| Formula | Space group | System | Functional | Remark | Result | measured |
|---|---|---|---|---|---|---|
| Ti4AsPS4 | P2/m | - | PET-OMAD-S (machine-learned potential) | doubtful: it includes the strain energy of another functional's geometry | Ti2PS2–Ti2AsS2 mixing energy (R-3m endmembers as reference) 1.797 meV/atom | - |
| PbHfAlNaO6 | R3 | - | DFT (PBEsol) | - | maximum zone-centre phonon frequency ω_max of the modelled cell 714.3 cm-1; NaAlPb2O6–NaAlHf2O6 mixing energy (R3 endmembers as reference) 9.091 meV/atom | - |
| HfAg2Cs2SeS3 | P1 | - | MACE-MPA-0 (machine-learned potential) | - | transverse elastic wave velocity in the polycrystal 1.621 km s⁻¹; Debye temperature from elastic wave velocities 170.4 K | - |
| zirconium titanium sulfide ZrTiS4 | P-3m1 | biaxial ε∥ = -2.25%, (0001) plane | PBEsol0 | - | calculated minimum direct energy gap 1.887 eV | - |
| chalcopyrite magnesium silicon nitride | I-42d | biaxial ε∥ = +2%, (001) plane | DD-RSH-CAM | - | calculated minimum direct energy gap 5.882 eV | MgSiN2 (Pna21): smallest direct gap 6.35 eV (film, optical transmittance) |
| Sc-Co compound Sc2Co | I4/mcm | - | PBEsol+DMFT | - | largest local d moment surviving at long times in the paramagnet 0.057 Bohr magnetons; largest instantaneous d-electron local moment 1.407 Bohr magnetons; m*/m_band 1.056 | - |
| rubidium magnesium scandium chloride RbMgScCl6 | P312 | - | HSE06+BSE | - | electron–hole binding energy of the lowest direct excitonic state 1.969 eV; lowest optically allowed excitonic transition energy 4.062 eV; refractive index n at 589 nm with electron-hole interaction 1.799 | - |
| calcium indium germanide CaInGe | P3m1 | - | r2SCAN meta-GGA | - | volume 26.0 Å³ per atom | - |
| Ga-Al-Bi compound Ga6AlBi7 | R3m | - | r2SCAN meta-GGA | - | calculated bandgap energy 0.00 eV | - |
| Rh-Pt-Sn compound RhPt2Sn | P4/mmm | uniaxially strained by -2.4% along [110] | r²SCAN+SOC | - | density of electronic states g(E) within roughly 0.2 eV on either side of the Fermi level 0.600 states/eV per atom; Fermi velocity averaged over the Fermi surface 3.052 10⁵ m/s; energy relative to the unstrained structure 8.619 meV/atom; applied uniaxial stress (σ > 0 for tension) -7.703 GPa | - |
| Ni4TeS3 | Pm | - | HSE06 hybrid DFT | - | calculated bandgap energy 0.00 eV | - |
| Al-Sc-Hf compound AlSc2Hf | P4/mmm | - | PET-MAD-S 1.6 (machine-learned potential) | - | modulus of rigidity (Hill average) 50.52 GPa; polycrystalline Young's modulus (Hill) 122.8 GPa; C11 122.6 GPa; C12 37.20 GPa; C13 54.58 GPa; C33 108.4 GPa | - |
| Cs2SbOF5 | I4mm | - | DFT-LDA | doubtful | hole effective mass mh* harmonically averaged over directions 2.556 mₑ | - |
| Cd3SSeTe | Imm2 | - | PBEsol+U | - | calculated bandgap energy 0.37 eV | - |
| cadmium nitride CdN6 | C2 | uniaxially strained by +2.4% along [100] | HSE06 hybrid DFT | - | calculated bandgap energy 3.52 eV | - |
| Sr3Ba3As2PBr3 | Cm | biaxial ε∥ = +2.4%, (010) plane | DFT (PBEsol) | doubtful | direction-averaged optical dielectric constant 5.923; orientationally averaged refractive index in the long-wavelength limit 2.434 | - |
| ZnCu2GeTe4 | I-42m | - | PET-MAD-S 1.6 (machine-learned potential) | - | lowest q = 0 optical phonon frequency ν_opt (minus sign if imaginary) 59.90 cm-1 | - |
| cadmium mercury zinc sulfide CdHgZn4S6 | P3m1 | - | HSE06 hybrid DFT | - | volume 21.8 Å³ per atom | - |
| niobium cobalt gallium antimonide Nb2Co2GaSb | I-42d | - | DFT-LDA | doubtful: it includes the strain energy of another functional's geometry | ΔEf -0.49 eV/atom | - |
| VCu2TeS3 | Cm | - | HSE06+D3(BJ) | - | density of electronic states g(E) within roughly 0.2 eV on either side of the Fermi level 0.336 states/eV per atom | - |
| Mo-Cu-Ag compound MoCu2Ag | P4/mmm | - | r2SCAN meta-GGA | - | volume 13.9 Å³ per atom | - |
| Mo-W-Ir-Ni compound MoW3Ir2Ni2 | Fmm2 | - | optPBE-vdW | - | ΔEf -0.13 eV/atom | - |
| lanthanum iron silicide LaFeSi3 | I4mm | - | HSE06 hybrid DFT | - | C33 221.1 GPa; C44 73.18 GPa; νH 0.243; speed of sound (longitudinal, polycrystalline) 6.349 km s⁻¹; transverse elastic wave velocity in the polycrystal 3.700 km s⁻¹; Debye temperature from elastic wave velocities 478.4 K | - |
| nickel germanide Ni3Ge | P6_3/mmc | uniaxially strained by +2.4% along [1-100] | PET-OMat-S (machine-learned potential) | - | lowest q = 0 optical phonon frequency ν_opt (minus sign if imaginary) 29.80 cm-1 | - |